Computed values

According to QSGW, zinc-blende CdS (space group F-43m) (-1.5% uniaxial deformation along [111]) has a calculated VBM–CBM gap of 2.60 eV. When unstrained CdS (F-43m) is measured, the band gap is 2.5 eV. According to PBEsol+DMFT, CoPtNiAl<sub>3</sub> (space group P4mm) has a calculated VBM–CBM gap of 0.00 eV. At the PBEsol+SOC level, Ag<sub>2</sub>Te<sub>2</sub>Se (space group C2/m) ([100], [010] shear strain component = +3.6%) shows a calculated VBM–CBM gap of 0.00 eV. At the HSE level, ordered Ga<sub>0.25</sub>Al<sub>0.75</sub>As (space group Cm) shows a calculated VBM–CBM gap of 1.86 eV. In experiments on Ga0.25Al0.75As (alloy, F-43m), the band gap is 2.0 eV (300 K, indirect, Schottky barrier photoresponse). At the HSE level, Ag<sub>2</sub>LiAsTe<sub>2</sub>Se<sub>2</sub> (space group C2) shows a calculated VBM–CBM gap of 0.90 eV. At the rev-vdW-DF2 level, AuAgCu2 (space group I4/mmm) shows a calculated VBM–CBM gap of 0.00 eV. According to HISS, LuCo2Ge2 (space group I4/mmm) (-3% uniaxial strain along [001]) has a calculated VBM–CBM gap of 0.00 eV. At the HSE level, LaYPtGe (space group Amm2) shows a calculated VBM–CBM gap of 0.00 eV. According to MS2, CaAs<sub>2</sub>O<sub>6</sub> (space group P-31m) has a calculated VBM–CBM gap of 4.02 eV. According to GW (G₀W₀@r²SCAN), SnPtS<sub>3</sub>Te (space group Pm) has a calculated VBM–CBM gap of 1.30 eV. According to HISS, Ga5AlN6 (space group Cmmm) (-2% biaxial strain in the (001) plane) has a calculated VBM–CBM gap of 2.58 eV. According to GGA-PBEsol, Nb<sub>3</sub>Al<sub>3</sub>Si<sub>2</sub>C<sub>4</sub> (space group P-3m1) has a calculated VBM–CBM gap of 0.00 eV. At the M05-2X level, RaSr<sub>2</sub>Se<sub>3</sub> (space group P-3m1) ((11-20)-plane biaxial strain: -1%) shows a calculated VBM–CBM gap of 5.13 eV. At the HSE level, MgAuZn<sub>2</sub> (space group P4/mmm) shows a calculated VBM–CBM gap of 0.00 eV. According to HSE, AlSnS<sub>2</sub> (space group I4/mcm) has a calculated VBM–CBM gap of 0.00 eV. At the HSE level, Ti2MoGa2 (space group C2/m) (remark: doubtful: it relaxed to a cell whose proportions differ from the given one's by over 8%) shows a calculated VBM–CBM gap of 0.00 eV.